Computed values

[r²SCAN] NaBaAs (space group #194): calculated energy gap = 0.21 eV
[PET-OMat-S (machine-learned potential)] VCr3B2 (space group #42), +1.6% uniaxial strain along [001]: lowest Γ-point phonon frequency excluding acoustic modes (imaginary reported as negative) = -157.4 1/cm
[N12] YTi2InC (space group #123), on the lattice of ScTi2InC: electronic density of states near the Fermi level (within about 0.2 eV) = 0.657 states/eV per atom
[AM05] Mg2Cd3HgTe6 (space group P3m1): mean atomic volume = 34.5 Å³ per atom
[HSE06] Cu3Au-type MnPt3: lowest Γ-point phonon frequency excluding acoustic modes (imaginary reported as negative) = 120.7 1/cm
[PET-OMat-S+D3(BJ) (machine-learned potential)] coesite (SiO2) (space group C2/c), +0.5% biaxial strain in the (010) plane: mean atomic volume = 11.7 Å³ per atom; vs observed: unstrained SiO2 (C2/c): volume = 11.38 Å³/atom (diffraction)
[r2SCAN+D3(BJ)-ATM] Lu3Si2N3O4 (space group #119): effective mass of electrons = 0.44 m₀
[HSE06] YZr2Ni2 (space group #139): calculated energy gap = 0.00 eV
[r²SCAN] CaZnHf2O6 (space group #44): static dielectric constant ε0 = 30.9
[r²SCAN] LiLuS2 (space group R-3m): orientationally averaged effective hole mass (harmonic average) = 0.892 m₀
[PBEsol] Mg2HgPb (space group Fm-3m): G_Hill = 16.59 GPa, Young's modulus E in the Hill approximation = 44.72 GPa, c11 = 78.08 GPa, c12 = 34.24 GPa, c44 = 13.76 GPa, Poisson's ratio (Hill) = 0.347
[HSE03] Fe4CoNiB4 (space group C2/m): mean atomic volume = 9.2 Å³ per atom